DFT results

TiV2O4 in Fd-3m by r2SCAN+U → volume 11.1 Å³/atom
cubic Cu<sub>6</sub>ZrWS<sub>8</sub> in F-43m by r2SCAN+rVV10 → volume 20.2 Å³/atom
monoclinic BaCaFe<sub>4</sub>O<sub>7</sub> in Cc by r2SCAN+U → volume 14.0 Å³/atom
CaLaAlO4 in I4mm by DFT-r2SCAN → volume 12.1 Å³/atom
orthorhombic Li<sub>2</sub>SiS<sub>3</sub> in Cmc2<sub>1</sub> by DFT-r2SCAN → volume 19.6 Å³/atom
karrooite (MgTi<sub>2</sub>O<sub>5</sub>) by r2SCAN+U → volume 11.4 Å³/atom; vs measured: volume = 11.37 Å³/atom (diffraction)
monoclinic Pr<sub>2</sub>SnSi<sub>2</sub>Se<sub>8</sub> in Cc by DFT-r2SCAN → volume 27.6 Å³/atom
PbSc2O2 in I4/mmm by DFT-r2SCAN → volume 17.5 Å³/atom
CuNiSe2 in P-1 by DFT-r2SCAN → volume 18.0 Å³/atom
orthorhombic LaNi<sub>2</sub>GeH in Cmcm by DFT-r2SCAN → volume 14.3 Å³/atom
tetragonal AlAsO<sub>4</sub> in I4<sub>1</sub>md by DFT-r2SCAN → volume 9.0 Å³/atom; vs measured: AlAsO4 (P3121): volume = 13.61 Å³/atom (173 K, diffraction)
ZnMoN2 in P63mc by DFT-r2SCAN → volume 10.6 Å³/atom
hexagonal Lu<sub>3</sub>Co<sub>11</sub>B<sub>4</sub> in P6/mmm by DFT-r2SCAN → volume 11.5 Å³/atom
NaInSn2 in P212121 by DFT-r2SCAN → volume 30.0 Å³/atom
SrH2Cl4 in Fdd2 by r2SCAN+rVV10 → volume 24.2 Å³/atom
tetragonal ZnGa<sub>3</sub>Sb<sub>4</sub> in I-42m by DFT-r2SCAN → volume 28.5 Å³/atom
hexagonal TiGa<sub>6</sub> in P6<sub>3</sub>/mmc by DFT-r2SCAN → volume 16.9 Å³/atom
trigonal Zn<sub>3</sub>MnS<sub>4</sub> in P3m1 by r2SCAN+rVV10 → volume 19.8 Å³/atom
hexagonal Mg<sub>9</sub>Si<sub>5</sub> in P6<sub>3</sub>/m by DFT-r2SCAN → volume 19.4 Å³/atom
Ti3GaAl2 in P4/mmm by DFT-r2SCAN → volume 15.9 Å³/atom
monoclinic As<sub>4</sub>S<sub>4</sub> in C2/c by r2SCAN+D4 → volume 25.4 Å³/atom; vs measured: volume = 25.38 Å³/atom (diffraction)
tetragonal CaMgSn<sub>2</sub>O<sub>6</sub> in P4/mmm by DFT-r2SCAN → volume 12.8 Å³/atom
trigonal NaMnIO<sub>6</sub> in P312 by r2SCAN+U → volume 12.4 Å³/atom
Cu2V2O7 in Fdd2 by DFT-HSE06 → volume 13.0 Å³/atom; vs measured: volume = 12.71 Å³/atom (diffraction)